Crystal & Symmetry & System & Theory & Remark & Result & observed \\
\hline
Ba2ZnBiSb & Ima2 & +2.4% biaxial strain in the (100) plane, other dimensions held & GGA-PBE & - & hole effective mass m$_h$* harmonically averaged over directions 0.187 m0; strain-induced change in total energy 9.005 meV per atom; average in-plane stress (σ$_{xx}$ + σ$_{yy}$)/2 (tensile > 0) 1.518 GPa & - \\
VNbO$_4$ & Cmmm & [001] axis strained uniaxially by +0.75% & r²SCAN & - & unit-cell parameter a 6.537 angstrom; lattice parameter b 6.634 angstrom; cell length c 3.041 angstrom; volumetric mass density 5.234 g/cm3; nearest-neighbor distance averaged over all atoms 1.985 angstrom; shortest Nb–neighbor distance in the first coordination shell 1.966 angstrom & - \\
ordered GaP$_{0.5}$As$_{0.5}$ & R3m & constrained to the In$_2$PAs lattice & GGA-PBEsol & - & nearest-neighbor distance averaged over all atoms 2.562 angstrom; ⟨d$_{NN}$⟩ (Ga site, 4-fold coordination) 2.592 angstrom & - \\
CoSe & P6$_3$/mmc & [0001] axis strained uniaxially by +1% & DFT-LDA & doubtful & mean carrier speed at the Fermi energy 3.210 10⁵ m/s & - \\
GeSi2N4 & Pm & -1% biaxial strain in the (001) plane & GGA-PBE & doubtful & hole effective mass m$_h$* harmonically averaged over directions 1.235 m0; strain-induced change in total energy 3.374 meV per atom & - \\
In2CO & P-6m2 & - & SevenNet-l3i5 (machine-learned potential) & - & compression modulus 112 GPa & - \\
PbSb2O6-type SrSb2O6 & P-31m & +1.5% biaxial strain in the (0001) plane & PBE+D3(BJ) & - & volume 15 A^3/atom & unstrained SrSb2O6 (P-31m): volume 14.35 Å³/atom (294 K, diffraction) \\
Mo$_2$NbVO$_{10}$ & P4mm & - & PET-OMat-S (machine-learned potential) & doubtful: it relaxed to a cell whose proportions differ from the given one's by over 8% & volume 14 A^3/atom & - \\
Cu$_4$CdMnSi$_2$Se$_8$ & Pm & - & GGA-PBE & - & volume 23 A^3/atom & - \\
Sn$_4$AuIn$_4$Ni & C2 & - & GGA-PBEsol & - & formation energy per atom -0.1 eV/atom & - \\
GaAlPSb & Pmm2 & - & PW91 & - & lowest optical phonon frequency at Γ (imaginary shown as negative) 78.01 cm-1 & - \\
AlGa$_2$ScO$_6$ & R3 & R3 chemical order, 23% hetero-pairs & GGA-PBE & - & volume 10 A^3/atom & - \\
Sn$_2$CuAgNi$_4$ & P4/mmm & - & GGA-PBE & - & unit-cell parameter a 4.223 angstrom; cell length c 6.351 angstrom; volumetric mass density 9.434 g/cm3; nearest-neighbor distance averaged over all atoms 2.616 angstrom; shortest Sn–neighbor distance in the first coordination shell 2.589 angstrom; largest Sn–ligand distance in the first coordination shell 3.176 angstrom & - \\
Hf$_2$LaNaO$_6$ & I$\bar{4}$2m & - & GGA-PBEsol & - & volumetric mass density 7.814 g/cm3; nearest-neighbor distance averaged over all atoms 2.155 angstrom; unit-cell parameter a 5.633 angstrom; cell length c 8.236 angstrom; ⟨d$_{NN}$⟩ (Hf site, 6-fold coordination) 2.061 angstrom & - \\
monoclinic Y2HfTiO7 & Cm, #8 & - & GGA-PBE & - & unit-cell parameter a 6.813 angstrom; lattice parameter b 9.515 angstrom; cell length c 5.439 angstrom; volumetric mass density 4.948 g/cm3; nearest-neighbor distance averaged over all atoms 1.955 angstrom & - \\
GeSb$_2$S$_4$ & R3m & - & rVV10 & doubtful: the gap is so narrow that the bands may be inverted & m$_e$* 3.15 m0 & - \\
TiZrSr$_2$O$_6$ & P4/mcc & - & GGA-PBEsol & - & volumetric mass density 5.338 g/cm3; nearest-neighbor distance averaged over all atoms 2.107 angstrom; unit-cell parameter a 5.603 angstrom; cell length c 8.131 angstrom & - \\
BiSb$_3$S$_3$Te$_3$ & - & sheet, biaxial strain ε$_∥$ = +6% & GGA-PBE & doubtful & hole effective mass m$_h$* harmonically averaged over directions 0.872 m0 & - \\
SnSi$_2$C$_3$ & Cmc2$_1$ & - & PET-OMAD-S (machine-learned potential) & - & volume 12 A^3/atom & - \\
Co$_6$FeMn & Fm$\bar{3}$m & - & r²SCAN & - & calculated bandgap energy 0.0 eV & - \\
CuAu-ordered Al$_{0.5}$In$_{0.5}$As & - & [110] axis strained uniaxially by +1.6% & GGA-PBE & - & volume 27 A^3/atom & - \\
Pd$_2$CoRuSi$_8$ & P2/m & - & DFT-LDA & - & volumetric mass density 5.761 g/cm3; nearest-neighbor distance averaged over all atoms 2.337 angstrom; unit-cell parameter a 6.847 angstrom; lattice parameter b 3.887 angstrom; cell length c 6.897 angstrom; cell angle beta (conventional cell) 110.2 ° & - \\
GeAs$_2$S$_2$Te$_2$ & Cm & pressurized to 2 GPa & PET-OMat-S (machine-learned potential) & - & volume 25 A^3/atom & - \\
TlKBr$_2$ & P$\bar{3}$m1 & - & RPBE & - & compression modulus 13 GPa & - \\